{"compound": "Y2PdAg", "space_group": "Fm-3m", "method": "r²SCAN+rVV10", "electronic density of states near the Fermi level (within about 0.2 eV) [states/eV per atom]": 0.657, "average Fermi velocity [10⁵ m/s]": 5.770}
{"compound": "LiLaCoAl₂", "space_group": "P4/mmm", "method": "PBEsol+SOC", "electronic density of states near the Fermi level (within about 0.2 eV) [states/eV per atom]": 0.556}
{"compound": "LiSrZrAu", "space_group": "F-43m", "method": "GGA-PBEsol", "electronic density of states near the Fermi level (within about 0.2 eV) [states/eV per atom]": 1.103, "average Fermi velocity [10⁵ m/s]": 2.053}
{"compound": "HfTi2B6", "space_group": "P6/mmm", "system": "on the lattice of HfZr2B6", "method": "HSE", "electronic density of states near the Fermi level (within about 0.2 eV) [states/eV per atom]": 0.117}
{"compound": "Nb₂Pt", "space_group": "I4/mcm", "system": "in the unit cell of Nb₂Co", "method": "TM", "electronic density of states near the Fermi level (within about 0.2 eV) [states/eV per atom]": 0.899}
{"compound": "Ti₃Cu₂Zn", "space_group": "P4/mmm", "system": "in the unit cell of Sc₃Cu₂Zn", "method": "HSE", "electronic density of states near the Fermi level (within about 0.2 eV) [states/eV per atom]": 0.489, "DOS spin polarization near EF [%]": 1.59, "largest atomic spin magnetic moment [μ_B]": 1.033}
{"compound": "In4Bi", "space_group": "P-3m1", "system": "-1.6% uniaxial strain along [1-100]", "method": "HSE", "electronic density of states near the Fermi level (within about 0.2 eV) [states/eV per atom]": 0.381, "E_strained − E_unstrained [meV/atom]": 0.859, "σ (uniaxial, tension positive) [GPa]": -0.460}
{"compound": "Nb5AlC2", "space_group": "P-6m2", "method": "r²SCAN", "electronic density of states near the Fermi level (within about 0.2 eV) [states/eV per atom]": 0.568}
{"compound": "HfTaVSi6", "space_group": "P2", "method": "HSE", "electronic density of states near the Fermi level (within about 0.2 eV) [states/eV per atom]": 0.197}
{"compound": "MgTiCuIn", "space_group": "P4mm", "method": "SG4", "electronic density of states near the Fermi level (within about 0.2 eV) [states/eV per atom]": 0.785, "average Fermi velocity [10⁵ m/s]": 2.706, "direction-averaged Drude plasma frequency [eV]": 3.458, "basal-plane Drude plasma energy ħω_p [eV]": 3.544, "ħω_p,c [eV]": 3.278, "ρ0λ averaged over transport directions [10⁻¹⁶ Ω m²]": 14.00}
{"compound": "AlB₂", "space_group": "P6/mmm", "system": "+1% [0001] uniaxial strain", "method": "GGA-PBEsol", "electronic density of states near the Fermi level (within about 0.2 eV) [states/eV per atom]": 0.127, "E_strained − E_unstrained [meV/atom]": 1.176, "σ (uniaxial, tension positive) [GPa]": 3.945}
{"compound": "Mg₃PtCu₂", "space_group": "P4/mmm", "method": "LDA", "electronic density of states near the Fermi level (within about 0.2 eV) [states/eV per atom]": 0.316}
{"compound": "TiMoIr3Co3", "space_group": "P-4m2", "method": "GGA-PBEsol", "electronic density of states near the Fermi level (within about 0.2 eV) [states/eV per atom]": 0.676, "Voigt–Reuss–Hill shear modulus [GPa]": 170.9, "modulus of elasticity (Hill average) [GPa]": 430.6, "elastic tensor component C11 [GPa]": 473.1, "elastic tensor component C12 [GPa]": 218.2, "elastic tensor component C13 [GPa]": 210.1}
{"compound": "SnSi₅C₂", "space_group": "Amm2", "method": "mBEEF", "electronic density of states near the Fermi level (within about 0.2 eV) [states/eV per atom]": 0.205}
{"compound": "CdV₂Te₄", "space_group": "C2/m", "method": "GGA-PBEsol", "electronic density of states near the Fermi level (within about 0.2 eV) [states/eV per atom]": 0.293, "DOS spin polarization near EF [%]": 72.77, "largest atomic spin magnetic moment [μ_B]": 1.992}
{"compound": "L10 FePt", "space_group": "P4/mmm", "system": "at 3 GPa", "method": "LDA", "electronic density of states near the Fermi level (within about 0.2 eV) [states/eV per atom]": 0.792, "average Fermi velocity [10⁵ m/s]": 4.366, "DOS spin polarization near EF [%]": -8.62, "largest atomic spin magnetic moment [μ_B]": 2.678, "lab value": "FePt (P4/mmm): ordered moment = 2.8 μB (for Fe, by neutron diffraction, on a bulk sample)"}
{"compound": "SrMgAl₃", "space_group": "I-4m2", "method": "HSE12", "electronic density of states near the Fermi level (within about 0.2 eV) [states/eV per atom]": 0.212, "Voigt–Reuss–Hill shear modulus [GPa]": 40.50, "modulus of elasticity (Hill average) [GPa]": 96.29, "elastic tensor component C11 [GPa]": 88.10, "elastic tensor component C12 [GPa]": 32.92, "elastic tensor component C13 [GPa]": 27.40}
{"compound": "Y₂Mn₂CoRuGe₄", "space_group": "C222", "method": "optB88-vdW", "electronic density of states near the Fermi level (within about 0.2 eV) [states/eV per atom]": 0.585, "DOS spin polarization near EF [%]": 4.67, "largest atomic spin magnetic moment [μ_B]": 2.741}
{"compound": "ZnCu", "space_group": "P-6m2", "method": "vdW-DF2", "electronic density of states near the Fermi level (within about 0.2 eV) [states/eV per atom]": 0.326, "average Fermi velocity [10⁵ m/s]": 11.32, "direction-averaged Drude plasma frequency [eV]": 9.141, "basal-plane Drude plasma energy ħω_p [eV]": 9.119, "ħω_p,c [eV]": 9.184, "ρ0λ averaged over transport directions [10⁻¹⁶ Ω m²]": 7.214}
{"compound": "La₂PtGa", "space_group": "Amm2", "method": "HSE", "electronic density of states near the Fermi level (within about 0.2 eV) [states/eV per atom]": 0.785, "average Fermi velocity [10⁵ m/s]": 3.329}
{"compound": "BaPdGe₃", "space_group": "I4mm", "method": "GGA-PBEsol", "electronic density of states near the Fermi level (within about 0.2 eV) [states/eV per atom]": 0.357, "direction-averaged Drude plasma frequency [eV]": 4.873, "basal-plane Drude plasma energy ħω_p [eV]": 5.273, "ħω_p,c [eV]": 3.953, "ρ0λ averaged over transport directions [10⁻¹⁶ Ω m²]": 16.72, "(ρλ)_ab [10⁻¹⁶ Ω m²]": 14.94}
{"compound": "Co2NbSi2", "space_group": "I4/mmm", "system": "on the lattice of Co2HfSi2", "method": "HSE12s", "electronic density of states near the Fermi level (within about 0.2 eV) [states/eV per atom]": 0.367}
{"compound": "AuF₂", "space_group": "Cmce", "system": "-1% [001] uniaxial strain", "method": "vdW-DF2", "electronic density of states near the Fermi level (within about 0.2 eV) [states/eV per atom]": 0.622, "E_strained − E_unstrained [meV/atom]": 0.122, "σ (uniaxial, tension positive) [GPa]": -0.217}
{"compound": "Ca₂Sn₂SiP", "space_group": "P4mm", "method": "LAK", "electronic density of states near the Fermi level (within about 0.2 eV) [states/eV per atom]": 0.327}
{"compound": "SrSnZnSb₂", "space_group": "Cmc2₁", "method": "optB88-vdW", "electronic density of states near the Fermi level (within about 0.2 eV) [states/eV per atom]": 0.186}
{"compound": "Li₆InSn", "space_group": "P-6m2", "system": "in the unit cell of Mg₆InSn", "method": "HSE12s", "electronic density of states near the Fermi level (within about 0.2 eV) [states/eV per atom]": 0.423}
{"compound": "TiCoAgCu", "space_group": "P4mm", "system": "under an applied pressure of 8 GPa", "method": "HSEsol", "electronic density of states near the Fermi level (within about 0.2 eV) [states/eV per atom]": 0.700, "average Fermi velocity [10⁵ m/s]": 2.757}
{"compound": "ScHfN₂", "space_group": "P4/mmm", "method": "HSE", "electronic density of states near the Fermi level (within about 0.2 eV) [states/eV per atom]": 0.174, "average Fermi velocity [10⁵ m/s]": 11.02}
{"compound": "IrAg2CuAl4", "space_group": "P3m1", "method": "rev-vdW-DF2", "electronic density of states near the Fermi level (within about 0.2 eV) [states/eV per atom]": 0.233}
{"compound": "Ta₃NbAsSb₃", "space_group": "Cm", "method": "r²SCAN", "electronic density of states near the Fermi level (within about 0.2 eV) [states/eV per atom]": 0.229}
{"compound": "CdPb₂As₂", "space_group": "R-3m", "system": "in the unit cell of CdSn₂As₂", "method": "HSE12s", "electronic density of states near the Fermi level (within about 0.2 eV) [states/eV per atom]": 0.239}
{"compound": "La2Rh3Ge", "space_group": "R-3m", "method": "HSEsol", "electronic density of states near the Fermi level (within about 0.2 eV) [states/eV per atom]": 0.400}